Computed values

Task: estimate the r2SCAN result for In4ZnAu (#123).
Answer: states at Fermi level with spin-orbit coupling 0.35 per eV per atom

Q: What does r2SCAN give for AuPd3Sb (#15)?
A: The mean Bader charge (Pd) is -0.13 e, the mean Bader charge (Au) is -0.21 e and the mean Bader charge (Sb) is 0.61 e.

Task: estimate the HSE06 result for K6H5Cl (#12).
Answer: calculated band gap 4.92 eV

Q: What does HSE06 give for OsTl2Br4Cl2 (#12)?
A: The calculated least direct gap is 1.41 eV.

Task: estimate the r2SCAN result for Ni2Mg5Y (#71).
Answer: states at the Fermi level 0.54 per eV per atom

Q: What does r²SCAN shifted to the HSE06 gap with spin–orbit coupling give for BiNaFr2Br6 (#225)?
A: The onset of direct absorption at 10 per μm is 3.36 eV, the direct absorption at 589 nm is 0.00 per μm and the efficiency of an ideal solar cell 0.5 μm thick by direct absorption is 1.8 %.

Q: What does r2SCAN give for TaMnMg2N4 (#10)?
A: The magnetisation is 0.55 T and the spin polarisation at Fermi level is 45 %.

Task: estimate the r2SCAN result for Al7Ca (#225).
Answer: plasma frequency 7.40 eV, rms Fermi velocity 10.3 ×10⁵ m/s and resistivity times mean free path 10.0 ×10⁻¹⁶ Ω m²

Q: What does r2SCAN give for AlFePt2 (#123)?
A: The interband ε2 (3 eV) is 11 and the interband ε2 (5 eV) is 7.4.

Task: estimate the r2SCAN result for RuNa2O3 (#15).
Answer: volume 11.1 Å³ per atom
Measurements on it find a volume of 11.30 Å³/atom (diffraction).

Task: estimate the r2SCAN result for SnMg (#38).
Answer: plasma frequency 7.64 eV, rms Fermi velocity 11.1 ×10⁵ m/s, resistivity times mean free path 9.96 ×10⁻¹⁶ Ω m², lowest plasma frequency 6.88 eV, highest plasma frequency 8.49 eV and resistivity times mean free path along best axis 9.01 ×10⁻¹⁶ Ω m²

Q: What does r2SCAN give for BaSnO3 (R-3m)?
A: The mean Bader basin volume (Ba) is 24.0 Å³, the mean Bader basin volume (Sn) is 9.6 Å³ and the mean Bader basin volume (O) is 14.5 Å³.